Q: What does HSE06 give for Cd<sub>2</sub>PbSe<sub>4</sub>Zn [P1]?
A: The V/N is 27 Å^3/atom.

Task: estimate the SevenNet-l3i5 (machine-learned potential) result for rutile niobium dioxide.
Answer: V/N 12 Å^3/atom
Measurements on NbO2 (I41/a) find a volume of 11.72 Å³/atom (diffraction).

Task: estimate the HSE06 result for Ba<sub>2</sub>Lu<sub>2</sub>O<sub>5</sub> [P4/mmm].
Answer: V/N 17 Å^3/atom

Q: What does SevenNet-0 (machine-learned potential) give for PtAgCu2 [Pmm2]?
A: The V/N is 15 Å^3/atom.

Q: What does MACE-MPA-0 (machine-learned potential) give for Zn2GaMg [Pmma]?
A: The V/N is 17 Å^3/atom.

Task: estimate the PBEsol result for infinite-layer NiO<sub>2</sub>Y [P4/mmm].
Answer: V/N 11 Å^3/atom

Q: What does PBEsol give for Ag<sub>3</sub>AlGa<sub>2</sub>S<sub>5</sub>Se [P1]?
A: The V/N is 21 Å^3/atom.

Q: What does MACE-MPA-0 (machine-learned potential) give for CoFeNi<sub>2</sub> [Pmm2]?
A: The V/N is 11 Å^3/atom.

Q: What does r2SCAN+D3(BJ) give for Br<sub>3</sub>ClV [Pmn2<sub>1</sub>] (external pressure of 1.5 GPa)?
A: The V/N is 29 Å^3/atom.

Task: estimate the PBEsol+U result for UNi4In [F-43m].
Answer: V/N 14 Å^3/atom

Task: estimate the rev-vdW-DF2 result for Br<sub>2</sub>I<sub>2</sub>SeW [P1].
Answer: V/N 33 Å^3/atom

Task: estimate the PBEsol result for CaLa<sub>2</sub>Zn<sub>6</sub> [P6/mmm] (uniaxial strain ε = +0.75% along [0001]).
Answer: V/N 22 Å^3/atom

Task: estimate the SCAN result for BaCsP [F-43m].
Answer: V/N 42 Å^3/atom

Q: What does PBEsol give for MgNi<sub>9</sub>Y<sub>2</sub> [R3m] ((10-10) in-plane biaxial strain of -0.75%)?
A: The V/N is 13 Å^3/atom.

Task: estimate the rev-vdW-DF2 result for C<sub>2</sub>GePb [P3m1] (external pressure of 1 GPa).
Answer: V/N 15 Å^3/atom

Task: estimate the r2SCAN result for CaFO [C2/m] ((001) in-plane biaxial strain of +3.6%).
Answer: V/N 14 Å^3/atom

Q: What does rev-vdW-DF2 give for Bi<sub>2</sub>Sb<sub>2</sub>Sc<sub>2</sub>Te<sub>9</sub> [Cm] (external pressure of 2 GPa)?
A: The V/N is 31 Å^3/atom.

Task: estimate the EAM (force field) result for WCuAl [Imma].
Answer: V/N 15 Å^3/atom

Q: What does PBEsol give for NpCo2 [Fd-3m] (+0.75% biaxial strain in the (001) plane)?
A: The V/N is 13 Å^3/atom.
Measurements on unstrained NpCo2 (Fd-3m) find a volume of 14.56 Å³/atom (diffraction).

Q: What does PET-OMat-S (machine-learned potential) give for O<sub>4</sub>Rb<sub>3</sub>Rh [I4/mmm] (uniaxial strain ε = -2% along [100])?
A: The V/N is 21 Å^3/atom.

Q: What does rVV10 give for HgSeSnTe [Amm2]?
A: The V/N is 30 Å^3/atom.

Task: estimate the PBEsol result for tungsten digermanide [Pnma].
Answer: V/N 16 Å^3/atom

Q: What does r2SCAN give for CsPbCO<sub>3</sub>H [P-6m2]?
A: The V/N is 18 Å^3/atom.

Q: What does HSE06 give for B<sub>6</sub>Bi<sub>3</sub>PSb<sub>2</sub> [P3m1] (uniaxial strain ε = +1.6% along [1-100])?
A: The V/N is 18 Å^3/atom.